r²SCAN+D3(BJ)-ATM predicts that CsNaPdH2 [I4mm] (-0.75% biaxial strain in the (001) plane) (remark: doubtful) has a mean electronic relative permittivity of 6.941 and a long-wavelength refractive index (mean over directions) of 2.635.

HSE06 gives NaLiZrSe3 [C2/m] (-0.8% biaxial strain in the (001) plane) a lowest optical phonon at the zone centre (negative if imaginary) of 66.47 cm⁻¹.

r2SCAN predicts that HfGeO4 [I41/amd] has a shear modulus (Hill average) of 98.19 GPa, a Young's modulus (Hill average) of 257.3 GPa, an elastic constant C11 of 403.9 GPa, an elastic constant C12 of 89.58 GPa and an elastic constant C13 of 149.4 GPa.

r2SCAN predicts that rhombohedral sodium strontium lead chloride (Na2SrPbCl6) [No. 146] ([11-20]–[1-100] shear strain: +1.12%) has an energy relative to the unstrained cell of 0.085 meV/atom and a shear stress of 0.085 GPa.

r²SCAN+D3(BJ) predicts that SiSe2 [P21/c] has a volume of 27 Å³ per atom. When SiSe2 (Ibam) is measured, the volume is 28.25 Å³/atom (diffraction).

r2SCAN gives trigonal iron cobalt germanide (Fe2Co3Ge) [No. 164] (uniaxial strain ∥ [0001]: -2%) a net moment of 1.8 μB per atom.

rev-vdW-DF2 gives trigonal zirconium tin platinum sulfide (ZrSnPtS6) [No. 156] a volume of 21 Å³ per atom.

r2SCAN predicts that monoclinic GeVCSn [No. 9] (5 GPa) has a density of states within about 0.2 eV of the Fermi level of 0.407 states/eV per atom.

r²SCAN+D3(BJ) predicts that AgAlS2 [P3m1] has a lowest optical phonon at the zone centre (negative if imaginary) of 39.17 cm⁻¹, a mean electronic relative permittivity of 6.849, a long-wavelength refractive index (mean over directions) of 2.617 and a birefringence (extraordinary less ordinary index) of 0.195. When AgAlS2 (chalcopyrite, I-42d) is measured, the refractive index is 2.3.

optB86b-vdW+U gives DyPdBi [F-43m] (remark: not the ground state) a volume of 25 Å³ per atom.

LDA predicts that orthorhombic Ga4AlAs2P3 [No. 44] has a mean electron mass of 0.30 electron masses.

r2SCAN predicts that SrIn2Se4 [I422] has a volume of 30 Å³ per atom.

HSE06 gives tetragonal Zr-Ag-Al compound Zr2AgAl [No. 123] (uniaxial ε_[110] = +1.5%, ε⊥ = 0) a lowest optical phonon at the zone centre (negative if imaginary) of 108.1 cm⁻¹.

EV93 predicts that rhombohedral aluminum selenide (Al2Se3) [No. 148] has a calculated band gap of 1.4 eV. Measurements on Al2Se3 (α) find a band gap of 3.1 eV.

r²SCAN+D3(BJ) predicts that tetragonal calcium manganese arsenide (CaMnAs) [No. 129] (with the lattice vectors of BaMnAs) (remark: doubtful: it relaxed to a cell whose proportions differ from the given one's by over 8%) has a lowest optical phonon at the zone centre (negative if imaginary) of 81.11 cm⁻¹.

PBEsol predicts that orthorhombic Nb-Ru-Cu compound Nb2RuCu [No. 65] (remark: without LO-TO splitting) has a top optical phonon of 254 cm⁻¹.

PBEsol gives orthorhombic hafnium palladium silicide (HfPdSi) [No. 62] a lattice constant a of 6.522 Å, a lattice constant b of 3.849 Å, a lattice constant c of 7.520 Å, a density of 11.01 g/cm³ and a mean distance to the nearest neighbour of 2.547 Å. As measured, it has a = 6.57, b = 3.874, c = 7.565 Å (diffraction, on the paper's own axes).

MACE-MPA-0 (machine-learned potential) predicts that orthorhombic Sr-Ag-Al compound Sr2Ag2Al [No. 71] has a shear modulus (Hill average) of 18.40 GPa, a Young's modulus (Hill average) of 46.69 GPa, a Poisson's ratio (Hill average) of 0.269, a longitudinal speed of sound in a polycrystal of 3.412 km/s, a transverse speed of sound in a polycrystal of 1.919 km/s and an elastic Debye temperature of 209.9 K.

PBEsol gives tetragonal zirconium titanium nickel germanide (ZrTiNi2Ge4) [No. 99] a volume of 15 Å³ per atom.

HSE06 predicts that monoclinic ScInZn2Rh2O8 [No. 12] has an energy of formation of -1.7 eV per atom.

PBEsol gives orthorhombic mercury zinc selenide (Hg3Zn2Se5) [No. 44] a volume of 26 Å³ per atom.

PBEsol gives trigonal copper oxide (Cu3O) [No. 162] (3 GPa) a density of states within about 0.2 eV of the Fermi level of 0.234 states/eV per atom.

PBEsol gives Cs2PdH4 [P42/mnm] (+2.4% uniaxial strain along [001]) a static permittivity of 6.

PBEsol predicts that tetragonal Ag2TlBSe4 [No. 82] has an elastic constant C33 of 73.63 GPa, an elastic constant C44 of 18.00 GPa, a Poisson's ratio (Hill average) of 0.381, a longitudinal speed of sound in a polycrystal of 3.532 km/s, a transverse speed of sound in a polycrystal of 1.551 km/s and an elastic Debye temperature of 182.4 K.

r²SCAN+SOC gives orthorhombic titanium vanadium germanide (TiVGe4) [No. 22] a density of states within about 0.2 eV of the Fermi level of 0.424 states/eV per atom.

rSCAN predicts that tetragonal hafnium niobium silicide (Hf2NbSi) [No. 123] (with the lattice vectors of Hf2NbGa) has a density of states within about 0.2 eV of the Fermi level of 0.739 states/eV per atom and a mean Fermi velocity of 3.565 10⁵ m/s.

PBEsol predicts that orthorhombic barium magnesium arsenide (Ba2MgAs2) [No. 36] (remark: doubtful) has a static permittivity of 17.

r²SCAN+rVV10 predicts that monoclinic tin oxide (Sn3O4) [No. 14] (uniaxial strain ∥ [001]: +2%) has a volume of 16 Å³ per atom.

LDA predicts that trigonal lithium indium telluride (LiInTe2) [No. 164] (uniaxial strain ∥ [11-20]: -1.5%) has a lowest optical phonon at the zone centre (negative if imaginary) of 89.38 cm⁻¹.

optB86b-vdW predicts that orthorhombic Ag2CdSiS2Se2 [No. 42] (remark: doubtful: it includes the strain energy of another functional's geometry) has an energy of formation of -0.4 eV per atom.

DD-r²SCANH gives Be2Zn3Se5 [R3m] a calculated smallest direct gap of 3.537 eV.

PET-OMAD-S+D3(BJ) (machine-learned potential) predicts that tetragonal gallium aluminum phosphide (GaAl4P5) [No. 119] has a bulk modulus of 87 GPa.